Computed values

r2SCAN meta-GGA gives wurtz-stannite MgCu2SiS4 (remark: without LO-TO splitting) a highest optical phonon frequency at Γ of 516 cm⁻¹.
MACE-MPA-0 (machine-learned potential) gives Na2ScO6I (R-3, #148) (remark: without LO-TO splitting) a highest optical phonon frequency at Γ of 732 cm⁻¹.
HSE06 hybrid DFT predicts that HgBe5S3Se3 (P3m1, #156) (remark: without LO-TO splitting) has a highest optical phonon frequency at Γ of 638 cm⁻¹.
PET-OMAD-S (machine-learned potential) gives La2YGa (P4/mmm, #123) (remark: without LO-TO splitting) a highest optical phonon frequency at Γ of 149 cm⁻¹.
r2SCAN meta-GGA gives CuBiSe2 (R3m, #160) (remark: without LO-TO splitting) a highest optical phonon frequency at Γ of 201 cm⁻¹.
AM05 gives La3FeBi (R3m) (+2% biaxial strain in the (0001) plane) (remark: without LO-TO splitting) a highest optical phonon frequency at Γ of 130 cm⁻¹.
PET-MAD-S 1.6 (machine-learned potential) gives B3N2P (I-4m2, #119) (at 3 gigapascals) (remark: without LO-TO splitting) a highest optical phonon frequency at Γ of 1062 cm⁻¹.
DFT (PBEsol) predicts that Cs2CaCl2I2 (I4/mmm) (+1.5% uniaxial strain along [100]) (remark: without LO-TO splitting) has a highest optical phonon frequency at Γ of 252 cm⁻¹.
r2SCAN meta-GGA predicts that BaAgAuF6 (C2, #5) (remark: without LO-TO splitting) has a highest optical phonon frequency at Γ of 601 cm⁻¹.
PET-MAD-S 1.6+D3(BJ) (machine-learned potential) predicts that Zn4SeSPo2 (I-4) (remark: without LO-TO splitting) has a highest optical phonon frequency at Γ of 281 cm⁻¹.
PET-OMat-S (machine-learned potential) gives Ni4Ag (R-3m, #166) (remark: without LO-TO splitting) a highest optical phonon frequency at Γ of 282 cm⁻¹.
DFT (PBEsol) gives Sc2BiO2 (I4/mmm) (on the lattice of Y2BiO2) (remark: without LO-TO splitting) a highest optical phonon frequency at Γ of 487 cm⁻¹.
DFT (PBEsol) predicts that rocksalt AlN (remark: without LO-TO splitting) has a highest optical phonon frequency at Γ of 466 cm⁻¹. In experiments on AlN (F-43m), the highest zone-centre phonon is 646 cm⁻¹ (film, infrared spectroscopic ellipsometry).
r2SCAN meta-GGA predicts that VIrGe (F-43m, #216) (remark: without LO-TO splitting) has a highest optical phonon frequency at Γ of 235 cm⁻¹.
r2SCAN meta-GGA predicts that Pb3Sn2SeTe4 (I4mm, #107) (remark: without LO-TO splitting) has a highest optical phonon frequency at Γ of 135 cm⁻¹.
DFT (PBEsol) gives CsYBiH (P3m1, #156) (remark: without LO-TO splitting) a highest optical phonon frequency at Γ of 1239 cm⁻¹.